How well do first-principles methods describe La2Cu2In (P4/mbm)?

Volume: calculated: PBE+D3 23.74 Å³/atom; PET-OMat-S (machine-learned potential) 24.39 Å³/atom; r2SCAN 24.27 Å³/atom; PBEsol 23.23 Å³/atom; r2SCAN+rVV10 23.86 Å³/atom; PBE 24.61 Å³/atom; MACE-MPA-0 (machine-learned potential) 24.36 Å³/atom | experiment: 24.39 Å³/atom (diffraction)
Lattice constant c: calculated: PBE 3.928 Å | experiment: 4.001 Å (X-ray diffraction)
Lattice constant a: calculated: PBE 7.912 Å | experiment: 7.808 Å (X-ray diffraction)